Formula  Symmetry  System  Method  Remark  Result  lab value
Sr2Ga3Al5  C222  Ni_Al (site 2 of 4), sublattice concentration 1/15  DFT-PBEsol  -  ΔE_sub -0.6 eV  -
HfTiN  P3m1  S_N, sublattice concentration 1/9  r²SCAN+D3(BJ)-ATM  -  mean density of states in a window of roughly ±0.4 eV centred on E_F 0.617 states/eV per atom  -
Cu2ZnSiS4  Pmn21  W substituting for Si, 1 in 4  DFT-r2SCAN  doubtful: two programs disagree under PBEsol  largest local spin magnetic moment μ_spin 1.084 Bohr magnetons  -
Mo2S2SeTe  Pm  sheet, 1-layer slab  rVV10  -  calculated minimum direct energy gap 1.305 eV  -
nickel(II) aluminate  I41/amd  Be_Al, sublattice concentration 1/8  DFT-PBEsol  -  lattice parameter a 5.670 Å; unit-cell parameter c 7.997 Å; mean distance between the dopant and its 6 nearest neighbours 1.879 Å; volume change per atom -2.123 %  -
CoMnVS4  Cm  -  DFT-r2SCAN  doubtful  incompressibility 62 GPa  -
Ga7Al3(110) slab  C2/m  film thickness 15.3 Å  DFT (LDA)  -  workfunction 4.4 eV  -
Sc4Pt2AgZn(11-20) slab  R-3m  film thickness 11.6 Å  DFT-r2SCAN  -  surface energy γ 1.3 J m⁻²  -
α-La2W2O9  -  -  DFT (LDA)  -  calculated largest eigenvalue gap in the neighborhood of the Fermi level 3.120 eV; calculated gap between the highest occupied and lowest unoccupied levels 3.120 eV  -
MgSc2Pd4Sn  R-3m  -  DFT-PBEsol  -  elastic modulus C33 210.1 GPa; elastic modulus C44 35.95 GPa; Hill-averaged Poisson ratio 0.350; longitudinal sound speed in the polycrystalline material 4.769 km s⁻¹; polycrystalline shear wave velocity 2.288 km s⁻¹; Debye characteristic temperature from elastic data 299.1 K  -
W2SeTe3  -  Cl_Te (site 1 of 3) in a sheet, sublattice concentration 1/18  DFT-HSE06  doubtful: it includes the strain energy of another functional's geometry  ΔE_sub 0.7 eV  -
ScAu4  I4/m  -  MACE-MPA-0 (machine-learned potential)  -  Hill shear modulus 31.38 GPa; VRH-averaged elastic modulus E 87.16 GPa; elastic modulus C11 158.8 GPa; elastic modulus C12 112.9 GPa; elastic modulus C13 118.6 GPa; elastic modulus C33 157.0 GPa  -
Ta2O5  Cmmm  Ru substituting for Ta, 1 in 8  DFT-r2SCAN  -  net spin magnetic moment per cell 3 Bohr magnetons  -
BaAs3(010) slab  P21/c  film thickness 7.8 Å  DFT-r2SCAN  -  E_vac − E_CBM 3.8 eV  -
TaNbC2  I41/amd  (101) surface, 4.0 Å film  PET-OMAD-S (machine-learned potential)  -  surface energy γ 2.6 J m⁻²  -
Ta4FeP  P4/mcc  neutral P-on-Fe antisite, 24-atom cell, from the pure elements  DFT-PBEsol  -  energy of formation -2.3 eV  -
PbTi3O7  P21/m  Sb substituting for Ti (site 3 of 3), 1 in 12  DFT-HSE06  -  ΔE_sub 7.3 eV  -
HfAu5Zn4(110) slab  P4/mmm  film thickness 8.8 Å  DFT-HSE06  -  workfunction 4.5 eV  -
In4PAs3  Pmn21  -  MS1  doubtful: the gap is so narrow that the bands may be crossed or inverted  calculated minimum direct energy gap 0.090 eV  -
PbO2  C2/m  -  HISS  -  calculated minimum direct energy gap 1.512 eV  -
Y6Ga2SeS11  Cm  -  DFT-PBEsol  -  formation energy per atom -1.8 eV atom⁻¹  -
Ba2Pd4As3Bi  C222  Cu_Pd (site 2 of 3), sublattice concentration 1/12  r²SCAN+SOC  doubtful: it includes the strain energy of another functional's geometry  ΔE_sub 0.5 eV  -
Pt5Al  C2/m  -  PET-OMAD-S (machine-learned potential)  -  average volume per atom 15 Å^3/atom  -
NbNiSi  Imma  neutral V_Ni, 36 atoms per supercell  DFT (LDA)  -  mean density of states in a window of roughly ±0.4 eV centred on E_F 0.694 states/eV per atom  -
Y2CdGe2  P4/mbm  Sn_Ge, sublattice concentration 1/12  DFT-HSE06  -  mean density of states in a window of roughly ±0.4 eV centred on E_F 0.241 states/eV per atom  -
Ag2SnSe2Te  Cmc21  (010) surface, 3.8 Å film  HISS  -  E_vac − E_CBM 3.8 eV  -
Cu2GaAlTe4  I-4  -  vdW-DF  -  calculated largest eigenvalue gap in the neighborhood of the Fermi level 0.806 eV; calculated gap between the highest occupied and lowest unoccupied levels 0.806 eV  Cu2GaAlTe4 (alloy, I-42d): band gap 1.45 eV (nanostructure)
Pb7Se6Te(001) slab  C2/m  film thickness 9.6 Å  DFT-r2SCAN  -  ionisation energy 4.6 eV  -
FePd4  I4/m  -  MACE-MPA-0 (machine-learned potential)  -  incompressibility 167 GPa  -
Ni6HfGe4  P-6m2  neutral V_Ni (11-fold site), 33-atom cell, μ_i = μ_i(pure element)  vdW-DF-cx  doubtful: it includes the strain energy of another functional's geometry  energy of formation 1.2 eV  -
K5H4F  Immm  -  DFT-HSE06  -  formation energy per atom -0.7 eV atom⁻¹  -
Ir3Ni  Pmmm  (110) surface, 8.7 Å film  TM  -  calculated electronic band gap 0.0 eV  -